Calculated properties

Al5P3Sb2 in No. 119
functional: BEEF-vdW
remark: without LO-TO splitting
highest-frequency Γ mode without LO–TO splitting: 418 cm⁻¹

HfTaCu in P4/nmm
functional: DFT-PBEsol
remark: without LO-TO splitting
highest-frequency Γ mode without LO–TO splitting: 183 cm⁻¹

Ti6O in No. 162, ε = +3.6% along [0001], all other strain components zero
functional: DFT-r2SCAN
remark: without LO-TO splitting
highest-frequency Γ mode without LO–TO splitting: 472 cm⁻¹

Nb4Rh in I4/m
functional: DFT-r2SCAN
remark: without LO-TO splitting
highest-frequency Γ mode without LO–TO splitting: 250 cm⁻¹

ZnInF6 in No. 148
functional: DFT-HSE06
remark: without LO-TO splitting
highest-frequency Γ mode without LO–TO splitting: 563 cm⁻¹

Fr2AsIBr4 in I4mm
functional: DFT-r2SCAN
remark: without LO-TO splitting
highest-frequency Γ mode without LO–TO splitting: 229 cm⁻¹

In2S3 in No. 167, under biaxial strain of -2% in the (11-20) plane
functional: DFT-PBEsol
remark: without LO-TO splitting
highest-frequency Γ mode without LO–TO splitting: 348 cm⁻¹
expt.: unstrained In2S3 (beta, I41/amd): highest zone-centre phonon 368 cm⁻¹ (300 K, Raman)

Ba2SrZn in No. 99
functional: PET-OMAD-S (machine-learned potential)
remark: without LO-TO splitting
highest-frequency Γ mode without LO–TO splitting: 104 cm⁻¹

TiCoCu in No. 63
functional: DFT-PBEsol
remark: without LO-TO splitting
highest-frequency Γ mode without LO–TO splitting: 308 cm⁻¹

Y2CuIn in No. 225
functional: DFT-r2SCAN
remark: without LO-TO splitting
highest-frequency Γ mode without LO–TO splitting: 153 cm⁻¹

In3AlSb2As2 in No. 160, under biaxial strain of -1.2% in the (0001) plane
functional: DFT-PBEsol
remark: without LO-TO splitting
highest-frequency Γ mode without LO–TO splitting: 338 cm⁻¹

Cs2LiAlCl6 in No. 225
functional: DFT-PBEsol
remark: without LO-TO splitting
highest-frequency Γ mode without LO–TO splitting: 336 cm⁻¹

HfPdAgAl in No. 216
functional: GAM
remark: without LO-TO splitting
highest-frequency Γ mode without LO–TO splitting: 244 cm⁻¹

Co3TlAl2 in No. 123, in the Co3GeAl2 lattice
functional: DFT-PBEsol
remark: without LO-TO splitting
highest-frequency Γ mode without LO–TO splitting: 456 cm⁻¹

Nb in No. 70, at 9 gigapascals
functional: DFT-PBEsol
remark: without LO-TO splitting
highest-frequency Γ mode without LO–TO splitting: 252 cm⁻¹

Bi2OS2 in No. 129, +3% equibiaxial strain in (001), other strain components zero
functional: r2SCAN+D3(BJ)
remark: without LO-TO splitting
highest-frequency Γ mode without LO–TO splitting: 458 cm⁻¹

ScZr3 in No. 123
functional: HSE12
remark: without LO-TO splitting
highest-frequency Γ mode without LO–TO splitting: 169 cm⁻¹

InGaZnO4 in No. 160, +1% uniaxial deformation along [0001]
functional: DFT-PBEsol
remark: without LO-TO splitting
highest-frequency Γ mode without LO–TO splitting: 616 cm⁻¹

MgLuNO in Pmc21, on the lattice of MgLaNO
functional: BEEF-vdW
remark: without LO-TO splitting
highest-frequency Γ mode without LO–TO splitting: 493 cm⁻¹

AgAlO2 in No. 156
functional: MACE-MPA-0+D3(BJ) (machine-learned potential)
remark: without LO-TO splitting
highest-frequency Γ mode without LO–TO splitting: 649 cm⁻¹
expt.: AgAlO2 (3-layer polytype, R-3m): highest zone-centre phonon 711 cm⁻¹ (powder, Raman)

β-Bi2Ti4O11, -0.5% uniaxial deformation along [010]
functional: PET-OMAD-S (machine-learned potential)
remark: without LO-TO splitting
highest-frequency Γ mode without LO–TO splitting: 862 cm⁻¹

Rb5CuO2Te in No. 123
functional: DFT-HSE06
remark: without LO-TO splitting
highest-frequency Γ mode without LO–TO splitting: 617 cm⁻¹

Mg4SSe2Te in No. 25
functional: DFT-PBEsol
remark: without LO-TO splitting
highest-frequency Γ mode without LO–TO splitting: 337 cm⁻¹

BeZn3Se4 in No. 156
functional: DFT-r2SCAN
remark: without LO-TO splitting
highest-frequency Γ mode without LO–TO splitting: 514 cm⁻¹